Computed values

r2SCAN meta-GGA gives F(O) in SnTiBa2O6 [Fm-3m, no. 225] (substitution level 1/24) a lattice parameter a of 8.161 angstrom, an average nearest-neighbor distance at the 2-coordinate dopant site of 2.171 angstrom and a change in average atomic volume of 1.090 %.
r2SCAN meta-GGA predicts that InRu4Hf5 [P4/mmm, no. 123] has a lattice parameter a of 3.189 angstrom, a c lattice constant of 17.63 angstrom, a density of 13.07 g/cm3, a mean NN distance of 2.825 angstrom and a smallest interatomic separation of 2.780 angstrom.
r2SCAN meta-GGA gives N(O) (site 1 of 2) in six-layer hexagonal barium ruthenium trioxide (substitution level 1/18) a lattice parameter a of 5.722 angstrom, a c lattice constant of 14.03 angstrom, an average nearest-neighbor distance at the 2-coordinate dopant site of 1.886 angstrom and a change in average atomic volume of 0.494 %.
DFT (PBEsol) gives Sn substituting for Bi in InBi [P4/nmm] (1 in 16) a lattice parameter a of 4.894 angstrom, a c lattice constant of 4.845 angstrom, an average nearest-neighbor distance at the 4-coordinate dopant site of 3.137 angstrom and a change in average atomic volume of -0.881 %.
r2SCAN meta-GGA gives W substituting for Mo in Ta2MoPd [P4/mmm] (1 in 8) a lattice parameter a of 3.256 angstrom, a c lattice constant of 6.263 angstrom, an average nearest-neighbor distance at the 8-coordinate dopant site of 2.751 angstrom and a change in average atomic volume of 0.087 %.
DFT (PBEsol) predicts that Y(Zr) in ZnAuZrSc [P4mm, no. 99] (substitution level 1/8) has a lattice parameter a of 3.349 angstrom, a c lattice constant of 6.641 angstrom, an average nearest-neighbor distance at the 14-coordinate dopant site of 3.147 angstrom and a change in average atomic volume of 1.088 %.
DFT (PBEsol) predicts that SmCsS2 [R-3m, no. 166] has a lattice parameter a of 4.155 angstrom, a c lattice constant of 23.62 angstrom, a density of 4.902 g/cm3, a mean NN distance of 2.964 angstrom and a smallest interatomic separation of 2.797 angstrom. In experiments on it, a = 4.161, c = 24.072 Å.
r2SCAN+rVV10 gives MoW3Se3Te5 [P3m1, no. 156] a lattice parameter a of 3.443 angstrom and a c lattice constant of 27.67 angstrom.
r2SCAN meta-GGA predicts that Ga(Ge) in Ba3GeO5 [P-43m, no. 215] (substitution level 1/4) has a lattice parameter a of 5.564 angstrom, an average nearest-neighbor distance at the 4-coordinate dopant site of 1.860 angstrom and a change in average atomic volume of -0.307 %.
r2SCAN meta-GGA gives In3Sc5N8 [Pmmm, no. 47] a lattice parameter a of 3.225 angstrom, a length of lattice vector b of 6.430 angstrom and a c lattice constant of 9.164 angstrom.
DFT (PBEsol) gives Cr(Mo) in AlFe2Mo [Fm-3m, no. 225] (substitution level 1/8) (remark: not the ground state) a lattice parameter a of 5.760 angstrom, an average nearest-neighbor distance at the 8-coordinate dopant site of 2.485 angstrom and a change in average atomic volume of -1.066 %.
r2SCAN meta-GGA gives Pb(Ga) (next to 3 As and 1 P) in Ga7P4As3 [Imm2, no. 44] (substitution level 1/14) a lattice parameter a of 3.942 angstrom, a length of lattice vector b of 28.00 angstrom, a c lattice constant of 5.569 angstrom, an average nearest-neighbor distance at the 4-coordinate dopant site of 2.724 angstrom and a change in average atomic volume of 3.174 %.
r2SCAN meta-GGA predicts that Hf3Si2 [P4/mbm, no. 127] has a lattice parameter a of 6.999 angstrom, a c lattice constant of 3.661 angstrom, a density of 10.96 g/cm3, a mean NN distance of 2.621 angstrom and a smallest interatomic separation of 2.448 angstrom. In the lab, it shows a = 6.988, c = 3.675 Å (X-ray diffraction) and a density of 10.92 g/cm³ (U3Si2 type).
r2SCAN+rVV10 gives PdTa2S6 [C2/m, no. 12] a lattice parameter a of 11.90 angstrom, a length of lattice vector b of 3.277 angstrom and a c lattice constant of 9.994 angstrom. In the lab, it shows a = 11.787, b = 3.272, c = 9.971 Å (diffraction, on the paper's own axes).
HSE06 hybrid DFT gives P(O) (site 5 of 5) in lutetium disilicate (Lu2Si2O7) [P21/m, no. 11] (substitution level 1/28) a lattice parameter a of 5.120 angstrom, a length of lattice vector b of 7.993 angstrom, a c lattice constant of 7.306 angstrom, an average distance from the dopant site to its nearest neighbor of 2.087 angstrom and a change in average atomic volume of 2.739 %.
HSE06 hybrid DFT predicts that Te(Ge) in rutile germanium oxide [P42/mnm, no. 136] (dopant: Te, 12.5%) has a lattice parameter a of 4.502 angstrom, a c lattice constant of 2.932 angstrom, an average nearest-neighbor distance at the 6-coordinate dopant site of 2.090 angstrom and a change in average atomic volume of 6.838 %.
DFT (PBEsol) gives Al2Na2SSe3 [C2, no. 5] a lattice parameter a of 11.18 angstrom, a length of lattice vector b of 6.591 angstrom and a c lattice constant of 6.515 angstrom.
r2SCAN meta-GGA predicts that Mn substituting for V in Ta2VFe3 [R-3m] (1 in 4) (remark: doubtful) has a lattice parameter a of 4.883 angstrom, a c lattice constant of 11.95 angstrom, an average nearest-neighbor distance at the 6-coordinate dopant site of 2.452 angstrom and a change in average atomic volume of -0.428 %.
r2SCAN meta-GGA gives Nb substituting for V (site 1 of 2) in V3Cr5 [Cmmm] (1 in 12) a lattice parameter a of 5.778 angstrom, a length of lattice vector b of 8.190 angstrom, a c lattice constant of 4.084 angstrom, an average nearest-neighbor distance at the 8-coordinate dopant site of 2.552 angstrom and a change in average atomic volume of 1.378 %.
r2SCAN meta-GGA gives Pd6ScMg [P4/mmm, no. 123] a lattice parameter a of 3.959 angstrom, a c lattice constant of 7.888 angstrom, a density of 9.505 g/cm3, a mean NN distance of 2.790 angstrom and an average distance from Pd to its 12 nearest neighbors of 2.796 angstrom.
r2SCAN meta-GGA gives Zn4Ba3Si4 [C2/m, no. 12] a lattice parameter a of 6.487 angstrom, a length of lattice vector b of 25.02 angstrom and a c lattice constant of 4.376 angstrom.
r2SCAN meta-GGA gives N(O) (site 4 of 4) in Hf2PbBaO6 [Pmm2, no. 25] (dopant: N, 8.33%) a lattice parameter a of 4.157 angstrom, a length of lattice vector b of 8.407 angstrom, a c lattice constant of 4.148 angstrom, an average nearest-neighbor distance at the 2-coordinate dopant site of 2.162 angstrom and a change in average atomic volume of 1.308 %.
r2SCAN meta-GGA predicts that CdFeC2O6 [R-3] has a lattice parameter a of 4.824 angstrom and a c lattice constant of 15.70 angstrom.
r2SCAN meta-GGA predicts that Zr(La) in Pd5LaCaP2 [P4/mmm, no. 123] (substitution level 1/4) has a lattice parameter a of 4.196 angstrom, a c lattice constant of 8.721 angstrom, an average nearest-neighbor distance at the 16-coordinate dopant site of 3.103 angstrom and a change in average atomic volume of -1.553 %.